Compound  Space group  experiment  Functional  Computed band gap [eV]
La3AgAl3Sn2  P-62m  -  DFT-r2SCAN  0.00
RhPt6Cu  P4/mmm  -  DFT-HSE06  0.00
CaIn2O4 (calcium indium oxide)  Pnma  band gap = 3.88 eV (orthorhombic, powder, diffuse reflectance)  DFT-HSE06  3.53
ordered Mg0.5Cd0.5Se  Pmn21  -  DFT-HSE06  1.91